Simulation summary

Measurements on TmAu2 (I4/mmm) find a = 3.644, c = 8.896 Å (diffraction). Within PBE0, TmAu2 (space group I4/mmm) is found to have an a-axis lattice constant of 3.671 Å and a cell length c of 8.945 Å.

When HfN (Fm-3m) is measured, a = 4.525 Å. δ-HfN was studied in revPBE, where its a-axis lattice constant equals 4.567 Å.

In experiments on LaFe4Sb12 (Im-3), a = 9.139 Å. Within r²SCAN+D3, filled skutterudite LaFe<sub>4</sub>Sb<sub>12</sub> is found to have an a-axis lattice constant of 9.108 Å.

In experiments on HfPdSn (F-43m), a = 6.299 Å (diffraction). half-Heusler HfPdSn was studied in GGA-PBEsol, where its a-axis lattice constant equals 6.284 Å.

In the lab, ZrRu (Pm-3m) shows a = 3.253 Å (diffraction). CsCl-type ZrRu was studied in PBE0, where its a-axis lattice constant equals 3.250 Å.

Experimentally, CeNiC2 (Amm2) has a = 3.875, b = 4.548, c = 6.16 Å (orthorhombic CeNiC2-type, 300 K, Amm2 setting, powder XRD, on the paper's own axes). Within LAK, orthorhombic CeNiC<sub>2</sub> (space group #38) is found to have an a-axis lattice constant of 3.937 Å, a b lattice parameter of 4.550 Å and a cell length c of 6.178 Å.

Measurements on Zr (P63/mmc) find a = 3.231, c = 5.148 Å. alpha-Zr (space group P63/mmc) was studied in HSEsol, where its a-axis lattice constant equals 3.220 Å and its cell length c equals 5.094 Å.

Measurements on CuAlSe2 (I-42d) find a = 5.6, c = 10.9 Å (experimental value quoted from Hahn et al.). Within rVV10, chalcopyrite CuAlSe<sub>2</sub> is found to have an a-axis lattice constant of 5.686 Å and a cell length c of 11.216 Å.

Experiment gives MgS (Fm-3m) a = 5.191 Å (NaCl type). rock-salt MgS (space group Fm-3m) was studied in vdW-DF2, where its a-axis lattice constant equals 5.301 Å.

orthorhombic LiBH<sub>4</sub> (space group #62) was studied in SCAN, where its a-axis lattice constant equals 7.145 Å, its b lattice parameter equals 4.347 Å and its cell length c equals 6.542 Å.

As measured, CuZn (Pm-3m) has a = 2.94 Å (β', B2, phase below 450 °C). Within HSE06, beta-brass (CuZn) (space group #221) is found to have an a-axis lattice constant of 2.962 Å.

Experimentally, CaCO3 (R-3c) has a = 4.99, c = 17 Å (calcite). calcite (CaCO<sub>3</sub>) was studied in MS2, where its a-axis lattice constant equals 5.004 Å and its cell length c equals 17.061 Å.

Experiment gives K2Se (Fm-3m) a = 7.68 Å (fluorite, X-ray diffraction). Within GGA-PBE, antifluorite K<sub>2</sub>Se is found to have an a-axis lattice constant of 7.746 Å.

As measured, TlCl (Pm-3m) has a = 3.83 Å (CsCl type, 298 K). TlCl (space group Pm-3m) was studied in GGA-PBEsol, where its a-axis lattice constant equals 3.770 Å.

When Ba3Gd2P4S16 (Pbcn) is measured, a = 19.127, b = 10.28, c = 12.648 Å (293 K, diffraction, on the paper's own axes). orthorhombic Ba<sub>3</sub>Gd<sub>2</sub>P<sub>4</sub>S<sub>16</sub> (space group #60) was studied in rVV10, where its a-axis lattice constant equals 19.248 Å, its b lattice parameter equals 10.334 Å and its cell length c equals 12.744 Å.

As measured, NiB (Cmcm) has a = 2.925, b = 7.396, c = 2.966 Å (diffraction, on the paper's own axes). NiB (space group Cmcm) was studied in B3LYP, where its a-axis lattice constant equals 2.966 Å, its b lattice parameter equals 7.357 Å and its cell length c equals 2.985 Å.

As measured, LuFe2O4 (R-3m) has a = 3.441, c = 25.28 Å (diffraction). Within LDA, rhombohedral LuFe<sub>2</sub>O<sub>4</sub> (space group #166) is found to have an a-axis lattice constant of 3.346 Å and a cell length c of 24.491 Å.

In experiments on Gd2O3 (Ia-3), a = 10.812 Å (C-rare earth (bixbyite), not the stable form). Within B3LYP, cubic Gd<sub>2</sub>O<sub>3</sub> (space group #206) is found to have an a-axis lattice constant of 10.897 Å.

In the lab, LaSi (Pnma) shows a = 8.38, b = 3.99, c = 6.02 Å (diffraction, on the paper's own axes). Within vdW-DF-cx, FeB-type LaSi (space group #62) is found to have an a-axis lattice constant of 8.387 Å, a b lattice parameter of 3.971 Å and a cell length c of 5.994 Å.

Within vdW-DF-cx, monoclinic Ba<sub>3</sub>Sr<sub>2</sub>Ti<sub>5</sub>O<sub>15</sub> (space group #12) is found to have an a-axis lattice constant of 16.737 Å, a b lattice parameter of 5.584 Å, a cell length c of 6.839 Å and a unit-cell angle β of 105.80 deg.

In the lab, TlInSe2 (I4/mcm) shows a = 8.084, c = 6.844 Å (TlSe type, 298 K, X-ray powder diffraction). tetragonal TlInSe2 (space group I4/mcm) was studied in vdW-DF2, where its a-axis lattice constant equals 8.527 Å and its cell length c equals 7.212 Å.

Experimentally, Re2O7 (P212121) has a = 5.448, b = 12.508, c = 15.196 Å (diffraction, on the paper's own axes). Within r²SCAN+D4, orthorhombic Re<sub>2</sub>O<sub>7</sub> (space group #19) is found to have an a-axis lattice constant of 5.429 Å, a b lattice parameter of 12.428 Å and a cell length c of 15.127 Å.

In experiments on Rh2VSn (I4/mmm), a = 4.062, c = 7.291 Å (diffraction). Rh2VSn (space group I4/mmm) was studied in LDA, where its a-axis lattice constant equals 3.977 Å and its cell length c equals 7.303 Å.

monoclinic K<sub>3</sub>Nb<sub>2</sub>AsSe<sub>11</sub> (space group #9) was studied in vdW-DF3-opt2, where its a-axis lattice constant equals 14.843 Å, its b lattice parameter equals 12.828 Å, its cell length c equals 9.858 Å and its unit-cell angle β equals 100.14 deg.

Within rev-vdW-DF2, orthorhombic LaRh (space group #63) is found to have an a-axis lattice constant of 3.957 Å, a b lattice parameter of 11.238 Å and a cell length c of 4.188 Å.

Measurements on MnNi (P4/mmm) find a = 2.6, c = 3.55 Å (L1_0, small primitive tetragonal cell). Within PBE+D3, tetragonal MnNi (space group #123) is found to have an a-axis lattice constant of 2.519 Å and a cell length c of 3.560 Å.

Experiment gives LuPd3 (Pm-3m) a = 4.029 Å (diffraction). Within r²SCAN+D3, cubic LuPd<sub>3</sub> (space group #221) is found to have an a-axis lattice constant of 4.024 Å.

Within r²SCAN+rVV10, Mg2GeSe4 (space group Pnma) is found to have an a-axis lattice constant of 13.425 Å, a b lattice parameter of 7.810 Å and a cell length c of 6.319 Å.

As measured, Nb2AlC (P63/mmc) has a = 3.107, c = 13.888 Å (polycrystal, aluminium-poor samples). Within r²SCAN0, Nb<sub>2</sub>AlC MAX phase is found to have an a-axis lattice constant of 3.089 Å and a cell length c of 13.859 Å.

Within GGA-PBE, monoclinic KCu<sub>4</sub>AsS<sub>4</sub> (space group #4) is found to have an a-axis lattice constant of 6.573 Å, a b lattice parameter of 6.459 Å, a cell length c of 9.677 Å and a unit-cell angle β of 103.12 deg.

In the lab, Y3Fe5O12 (Ia-3d) shows a = 12.376 Å. Within revPBE, YIG (Y<sub>3</sub>Fe<sub>5</sub>O<sub>12</sub>) is found to have an a-axis lattice constant of 12.511 Å.

Measurements on CdSnAs2 (I-42d) find a = 6.093 Å. chalcopyrite CdSnAs2 (space group I-42d) was studied in r²SCAN0, where its a-axis lattice constant equals 6.107 Å and its cell length c equals 11.934 Å.